In4NPAs2 (P-42m) (at 0.5 GPa) was studied in optB88-vdW (remark: doubtful), where its N(E) within ~0.2 eV of E$_F$ equals 0.071 states/eV per atom.
orthorhombic NbTi$_3$Si$_4$ (#47) was studied in GGA-PBE, where its N(E) within ~0.2 eV of E$_F$ equals 0.587 states/eV per atom.
hexagonal dihafnium sulfide (#194) (+1% biaxial strain parallel to (11$\bar{2}$0), zero out-of-plane strain) was studied in AM05, where its N(E) within ~0.2 eV of E$_F$ equals 0.470 states/eV per atom.
Within r2SCAN+SOC, Zr2Mo2Si3Ge (Pm) is found to have a N(E) within ~0.2 eV of E$_F$ of 0.663 states/eV per atom.
Within rev-vdW-DF2, trigonal iridium disulphide (#164) is found to have a N(E) within ~0.2 eV of E$_F$ of 0.526 states/eV per atom and a mean magnitude of the group velocity on the Fermi surface of 4.246 10⁵ m/s.
monoclinic Ni$_3$Au$_3$Sn$_2$ (#6) (in the unit cell of Ni$_3$Cu$_3$Sn$_2$) was studied in GGA-PBEsol, where its N(E) within ~0.2 eV of E$_F$ equals 0.488 states/eV per atom.
Within DFT-LDA, tetragonal ordered Nb$_{0.5}$Ta$_{0.5}$C (#123) is found to have a N(E) within ~0.2 eV of E$_F$ of 0.324 states/eV per atom and a mean magnitude of the group velocity on the Fermi surface of 8.715 10⁵ m/s.
rhombohedral Pd$_3$Au$_3$Sb$_2$ (#166) was studied in GGA-PBE, where its N(E) within ~0.2 eV of E$_F$ equals 0.356 states/eV per atom.
monoclinic MoFeAl$_6$ (#12) ((100)-plane biaxial strain: +2.4%) was studied in DFT-LDA, where its N(E) within ~0.2 eV of E$_F$ equals 0.521 states/eV per atom, its E$_{strained}$ − E$_{unstrained}$ equals 14.16 meV atom⁻¹ and its mean biaxial stress (tension positive) equals 6.662 GPa.
Within GGA-PBE, orthorhombic FeNi$_3$B$_2$ (#42) ((100)-plane biaxial strain: +1.5%) is found to have a N(E) within ~0.2 eV of E$_F$ of 0.804 states/eV per atom, a spin polarization near E$_F$ of -29.24 %, a largest single-site spin moment (m$_{max}$) of 2.009 μB, an E$_{strained}$ − E$_{unstrained}$ of 4.718 meV atom⁻¹ and a mean biaxial stress (tension positive) of 5.501 GPa.
tetragonal Sr$_2$TiBiO$_6$ (#123) was studied in LAK (remark: doubtful), where its N(E) within ~0.2 eV of E$_F$ equals 0.074 states/eV per atom.
FePdCo2 (I4/mmm) (+2.4% biaxial strain in the (001) plane, other dimensions held) was studied in r²SCAN, where its N(E) within ~0.2 eV of E$_F$ equals 0.753 states/eV per atom, its mean magnitude of the group velocity on the Fermi surface equals 3.803 10⁵ m/s, its spin polarization near E$_F$ equals -66.19 %, its largest single-site spin moment (m$_{max}$) equals 3.096 μB, its E$_{strained}$ − E$_{unstrained}$ equals 15.67 meV atom⁻¹ and its mean biaxial stress (tension positive) equals 8.181 GPa.
Within WC, cubic ordered Hf$_{0.25}$Zr$_{0.75}$C (#221) (+2% uniaxial strain parallel to [111]) is found to have a N(E) within ~0.2 eV of E$_F$ of 0.137 states/eV per atom.
Within GGA-PBEsol, PrAg2Si2 (I4/mmm) is found to have a N(E) within ~0.2 eV of E$_F$ of 2.741 states/eV per atom, a spin polarization near E$_F$ of 90.10 % and a largest single-site spin moment (m$_{max}$) of 2.076 μB.
tetragonal CoPtAl$_2$ (#123) ((001)-plane biaxial strain: +1%) was studied in r²SCAN, where its N(E) within ~0.2 eV of E$_F$ equals 0.280 states/eV per atom, its mean magnitude of the group velocity on the Fermi surface equals 8.050 10⁵ m/s, its spin polarization near E$_F$ equals 23.17 % and its largest single-site spin moment (m$_{max}$) equals 1.020 μB.
Within PW91, cubic Si$_4$C$_3$Ge (#215) (remark: doubtful) is found to have a N(E) within ~0.2 eV of E$_F$ of 0.114 states/eV per atom.
hexagonal Zr$_3$WN$_4$ (#187) was studied in GGA-PBE, where its N(E) within ~0.2 eV of E$_F$ equals 0.416 states/eV per atom.
An atomically thin sheet of HfSn$_2$Te$_3$S$_2$Se (both in-plane lattice constants changed by +0.5%) was studied in GGA-PBE, where its N(E) within ~0.2 eV of E$_F$ equals 0.227 states/eV per atom, its E$_{strained}$ − E$_{unstrained}$ equals 0.475 meV atom⁻¹ and its mean normal membrane stress (tension positive) equals 0.318 N/m.
Within vdW-DF2, hexagonal AlCu (#187) ((0001)-plane biaxial strain: +2.4%) is found to have a N(E) within ~0.2 eV of E$_F$ of 0.304 states/eV per atom, an E$_{strained}$ − E$_{unstrained}$ of 5.370 meV atom⁻¹ and a mean biaxial stress (tension positive) of 2.682 GPa.
tetragonal TaNiAl$_2$ (#119) (-3% uniaxial strain parallel to [001]) was studied in optB86b-vdW, where its N(E) within ~0.2 eV of E$_F$ equals 0.763 states/eV per atom, its mean magnitude of the group velocity on the Fermi surface equals 3.167 10⁵ m/s, its E$_{strained}$ − E$_{unstrained}$ equals 5.596 meV atom⁻¹ and its stress along the uniaxial loading direction (positive for tension) equals -3.694 GPa.
Within GGA-PBEsol, dyscrasite (Ag$_3$Sb) (#25) ((001)-plane biaxial strain: +0.5%) is found to have a N(E) within ~0.2 eV of E$_F$ of 0.274 states/eV per atom and a mean biaxial stress (tension positive) of 0.585 GPa.
Within DFT-LDA, trigonal Sn$_2$SiGe$_3$ (#156) (remark: doubtful) is found to have a N(E) within ~0.2 eV of E$_F$ of 0.039 states/eV per atom.
Within PW91, orthorhombic RuTiS$_4$ (#65) is found to have a N(E) within ~0.2 eV of E$_F$ of 0.615 states/eV per atom.
Experimentally, YSe (Fm-3m) at ambient pressure has a melting point of 2380 K (polycrystal, visual polythermal analysis). rock-salt yttrium monoselenide (#225) (pressure: 1 GPa) was studied in GGA-PBEsol, where its N(E) within ~0.2 eV of E$_F$ equals 0.487 states/eV per atom, its mean magnitude of the group velocity on the Fermi surface equals 8.603 10⁵ m/s and its melting temperature T$_m$ equals 2445 K.